crystal & symmetry & case & method & remark & result & measured \\
\hline
orthorhombic Hf$_{2}$NbTi$_{2}$C$_{5}$ & #44 & - & r²SCAN & - & volume 11.3 Å³ per atom & - \\
rhombohedral CdZnSi$_{2}$O$_{6}$ & #146 & - & r²SCAN & - & mean electron effective mass 0.34 electron masses & - \\
tetragonal LaBiAl$_{2}$O$_{6}$ & #132 & - & PBE & - & mean electron effective mass 0.47 electron masses & - \\
monoclinic TaNbSe$_{3}$ & #11 & - & RPBE & - & density of states within about 0.2 eV of the Fermi level 0.443 states/eV per atom & - \\
tetragonal KScHf$_{2}$O$_{6}$ & #121 & - & PBE & - & theoretical band gap 3.21 eV & - \\
tetragonal BaCaTi$_{2}$O$_{6}$ & #123 & +1.5% biaxial strain in the (001) plane, other dimensions held & PBEsol & - & theoretical smallest direct gap 2.011 eV & - \\
trigonal YCoTeSe & #156 & - & LDA & - & theoretical band gap 0.00 eV & - \\
ZrSnS4 & - & sheet & HSE06@PBE & - & theoretical band gap 1.12 eV & - \\
trigonal InGa$_{3}$B$_{2}$P$_{6}$ & #156 & - & PBE & doubtful: it includes the strain energy of another functional's geometry & formation energy -0.09 eV per atom & - \\
monoclinic MgCd$_{2}$HgTe$_{4}$ & #8 & - & PBEsol & - & lattice constant a 15.18 Å; lattice constant b 4.587 Å; lattice constant c 7.905 Å; density 5.883 g/cm³; mean distance to the nearest neighbour 2.795 Å; β of the conventional cell 100.1 ° & - \\
zinc-blende ZnS & - & at 6 GPa & GW (G0W0 from PBEsol) & - & theoretical band gap 3.44 eV & ZnS (sphalerite, F-43m) at ambient pressure: band gap 3.6 eV (at Γ) \\
hcp Re & P63/mmc & +0.8% uniaxial strain along [1-100] & PET-OMat-S (machine-learned potential) & without LO-TO splitting & highest zone-center phonon frequency 114 cm⁻¹ & - \\
Cr2WMoN4 & P3m1 & -3% biaxial strain in the (0001) plane & PBE & - & strain normal to the (0001) plane 1.493 % & - \\
orthorhombic NiGe & #62 & - & PBE & - & longest distance from Ni to its first shell of neighbours 2.827 Å & - \\
elpasolite Cs2KInF6 & Fm-3m & +3% shear strain between [110] and [001] & PBE & - & energy relative to the unstrained cell 0.687 meV/atom; shear stress 0.337 GPa & - \\
hexagonal NbSiC$_{2}$ & #186 & - & PBE & - & density of states within about 0.2 eV of the Fermi level 0.418 states/eV per atom & - \\
tetragonal SrPd$_{2}$As$_{2}$ & #139 & +3% biaxial strain in the (001) plane, other dimensions held & PBE & - & theoretical band gap 0.00 eV & unstrained SrPd2As2 (ThCr2Si2 type, collapsed tetragonal, I4/mmm): band gap 0 eV (a metal, no gap) \\
LaFePtGe2 & I-4m2 & -3% biaxial strain in the (001) plane & PBE & - & volume 18.7 Å³ per atom & - \\
hexagonal LaPtSb & #187 & - & PBE & - & bulk modulus 86 GPa & - \\
hexagonal Sr$_{2}$CoGa$_{3}$ & #194 & - & PBE & - & volume 21.8 Å³ per atom & - \\
K5NBr2 & P4/mmm & - & PBE & - & formation energy -0.60 eV per atom & - \\
tetragonal InGa$_{3}$Al$_{2}$N$_{6}$ & #115 & +3% biaxial strain in the (001) plane & PBE & - & static dielectric constant 11.4 & - \\
tetragonal BSbO$_{4}$ & #141 & - & r²SCAN & - & density 6.055 g/cm³; mean distance to the nearest neighbour 1.574 Å; lattice constant a 6.236 Å; lattice constant c 5.545 Å; mean distance from the Sb site to its 8 nearest neighbours 2.078 Å & - \\
hexagonal AuNiIn & #194 & - & PBEsol & - & density 13.04 g/cm³; mean distance to the nearest neighbour 2.629 Å; lattice constant a 4.451 Å; lattice constant c 5.497 Å; mean distance from the Ni site to its 11 nearest neighbours 2.790 Å & - \\
orthorhombic GaAlN$_{2}$ & #31 & +2.4% uniaxial strain along [100], other dimensions held & WC & - & hole mass (harmonic mean over directions) 0.551 m_e & - \\
fluorite-type PtIn$_{2}$ & - & - & PBEsol & - & lattice constant a 6.373 Å; density 10.90 g/cm³; mean distance to the nearest neighbour 2.760 Å & a = 6.37 Å (polycrystal, Guinier powder XRD), density 10.94 g/cm³ (damiaoite, given as specific gravity) \\
RbCdCrF6 & Imma & - & PBE+U & - & lattice constant a 7.655 Å; lattice constant b 7.712 Å; lattice constant c 10.64 Å & - \\
ZrSnS3Se & P3m1 & +1.5% biaxial strain in the (0001) plane, other dimensions held & r²SCAN+D3(BJ) & - & mean electron effective mass 0.62 electron masses & - \\
orthorhombic GaAl$_{2}$N$_{3}$ & #71 & +1.6% uniaxial strain along [100], other dimensions held & LDA & - & theoretical smallest direct gap 2.645 eV & GaAl2N3 (alloy, P63mc): band gap 4.87 eV (film, optical transmittance and reflectance) \\
hexagonal SiSn & #186 & -0.5% biaxial strain in the (0001) plane & LDA & - & lowest optical phonon at the zone centre (negative if imaginary) 44.02 cm⁻¹ & - \\
BiAlO3 & R3m & - & GLLB-SC & - & theoretical smallest direct gap 5.150 eV & - \\
monoclinic Ge$_{2}$BiSb$_{3}$Te$_{8}$ & #6 & -0.75% biaxial strain in the (001) plane & HSE06@PBE & doubtful: the step to a band edge, which was taken from another method's bands, may not hold here & theoretical smallest direct gap 0.495 eV & - \\